As measured, BaTiO3 (P4mm) at ambient pressure has a volume of 12.85 Å³/atom (diffraction). According to AM05, tetragonal BaTiO3 (space group P4mm) (at 8 GPa) has a volume of 12 A^3/atom.
In experiments on unstrained LaPb3 (Pm-3m), the volume is 29.52 Å³/atom (diffraction). According to GGA-PBEsol, L12 LaPb$_3$ (biaxial ε$_∥$ = -1%, (001) plane) has a volume of 29 A^3/atom.
According to r²SCAN, Pb$_2$ZrSnO$_6$ (space group Amm2) has a calculated density of 8.385 g cm⁻³ and a mean NN distance of 2.105 Å.
According to GFN1-xTB (tight binding), SiSn (space group Fm-3m) (remark: without LO-TO splitting) has an ω$_{max}$(Γ) of 308 cm-1.
According to PET-OMat-S (machine-learned potential), MnFe2 (space group P-3m1) (-4.5% biaxial strain in the (0001) plane, other dimensions held) has a wavenumber of the lowest-lying optical phonon at the Brillouin zone centre (negative if imaginary) of 150.5 cm-1.
At the GGA-PBEsol level, monoclinic ordered In$_{0.5}$Ga$_{0.5}$AlO$_{3}$ (space group #8) (remark: doubtful: it includes the strain energy of another functional's geometry) shows an enthalpy of formation of -2.3 eV per atom.
According to MACE-MPA-0+D3(BJ) (machine-learned potential), AgBiTa$_2$O$_7$ (space group P4/mmm) has an enthalpy of formation of -2.1 eV per atom.
At the GGA-PBE level, Sr2ZrMnO6 (space group P4/mmm) (remark: not the ground state) shows an elastic constant C$_{44}$ of 89.07 GPa and a largest atomic spin magnetic moment of 2.385 μB.
According to PET-OMat-S (machine-learned potential), Mn$_3$CoSi$_4$ (space group R3) has a volume of 11 A^3/atom.
At the PET-OMat-S (machine-learned potential) level, CoPd$_2$Pt (space group P2/m) (remark: without LO-TO splitting) shows an ω$_{max}$(Γ) of 240 cm-1.
According to GGA-PBE, Sr$_2$RuNbO$_6$ (space group I4/m) (biaxial ε$_∥$ = -4.5%, (001) plane) has a density of electronic states g(E) within roughly 0.2 eV on either side of the Fermi level of 0.286 states/eV per atom, an electron spin polarization in an energy window around E$_F$ of -87.41 %, a largest atomic spin magnetic moment of 0.753 μB, a total energy per atom referenced to zero strain of 52.65 meV/atom and a mean in-plane stress (negative in compression) of -14.98 GPa.
At the GGA-PBE level, Mo$_2$CoNiP$_2$ (space group P-62m) (external pressure of 1.5 GPa) shows a density of electronic states g(E) within roughly 0.4 eV on either side of the Fermi level of 0.631 states/eV per atom.
At the GGA-PBEsol level, HfZrGe2O8 (space group I-4) (+2.25% biaxial strain in the (100) plane, other dimensions held) shows an electron effective mass m* of 0.78 m₀.
According to LDA, zinc-blende GaAs (space group F-43m) (+0.75% biaxial strain in the (110) plane) has a wavenumber of the lowest-lying optical phonon at the Brillouin zone centre (negative if imaginary) of 266.8 cm-1.
At the GGA-PBE level, AlNbO4 (space group P21) (remark: doubtful) shows a hole conductivity effective mass (directional harmonic mean) of 2.731 m₀.
According to rSCAN, Hf$_5$N$_5$O$_2$ (space group C2/m) has a density of electronic states g(E) within roughly 0.4 eV on either side of the Fermi level of 0.096 states/eV per atom.
According to SevenNet-l3i5 (machine-learned potential), Sr$_2$TiN$_2$F$_2$ (space group I4/mmm) (external pressure of 10 GPa) has a volume of 14 A^3/atom.
At the GGA-PBE level, Cs2PdAs2 (space group Cmcm) (remark: without LO-TO splitting) shows an ω$_{max}$(Γ) of 278 cm-1.
According to GGA-PBEsol, GaVS$_4$ (space group Cmmm) (external pressure of 2.5 GPa) has a volume strain ε$_V$ of -2.712 %.
According to WC, PdNi$_2$ (space group P-3m1) (remark: doubtful: the cell isn't fully relaxed) has a volume of 12 A^3/atom.
According to MACE-MPA-0 (machine-learned potential), AlNiCu (space group I4mm) has a compression modulus of 145 GPa.
At the GGA-PBEsol level, La$_3$Sn (space group Pm-3m) shows a wavenumber of the lowest-lying optical phonon at the Brillouin zone centre (negative if imaginary) of 78.51 cm-1.
At the GGA-PBE level, Mo$_6$PtAl (space group P-4m2) shows a density of electronic states g(E) within roughly 0.4 eV on either side of the Fermi level of 0.746 states/eV per atom.
At the LDA level, TiSiO$_4$ (titanium orthosilicate) (space group Cmmm) shows a calculated minimum vertical band gap of 1.026 eV.
At the rSCAN level, B2 TaRu (space group Pm-3m) shows a calculated E$_g$ of 0.0 eV.
Measurements on ZnGeN2 (Pna21) find a band gap of 3.3 eV (approximate value). According to HSE06@PBE, ZnGeN$_2$ (zinc germanium dinitride) (space group R-3m) has a calculated minimum vertical band gap of 2.081 eV.
At the PBE+D3 level, InSn (space group P6$_3$/mmc) (biaxial ε$_∥$ = +1%, (11-20) plane) (remark: doubtful) shows a mean magnitude of the group velocity on the Fermi surface of 10.93 10⁵ m/s.
At the GGA-PBEsol level, a two-dimensional crystal of Ga$_2$TeSe shows a lattice constant a of 3.907 Å, a mean NN distance of 2.504 Å, a distance between the outermost atomic planes of 4.893 Å, a distance from selenium to the closest atom in its first coordination shell of 2.515 Å and a distance from selenium to the furthest atom in its first coordination sphere of 2.515 Å.
According to mBJ, CoRh$_2$O$_4$ (cobalt rhodium oxide) (space group Fd-3m) (biaxial ε$_∥$ = +1%, (001) plane) has a magnetization M of 0.0 μ_B/atom.
Measurements on CO2 (solid, Pa-3) find a density of 1.565 g/cm³ (193 K). According to GGA-PBE, CO2 (space group P6222) has a calculated density of 2.960 g cm⁻³, a mean NN distance of 1.396 Å, a lattice constant a of 4.286 Å, a unit-cell parameter c of 4.655 Å and an avg. NN distance at the C site (4 neighbors) of 1.396 Å.
According to SevenNet-0 (machine-learned potential), Li$_2$Fe$_2$PAs (space group P4mm) has an elastic constant C$_{44}$ of 19.67 GPa.
At the GGA-PBEsol level, InAlSb$_2$ (space group P3m1) (shear strain of +3.6% between the [11-20] and [0001] directions) shows a mean NN distance of 2.707 Å, a distance from aluminum to the closest atom in its first coordination shell of 2.675 Å and a distance from aluminum to the furthest atom in its first coordination sphere of 2.720 Å.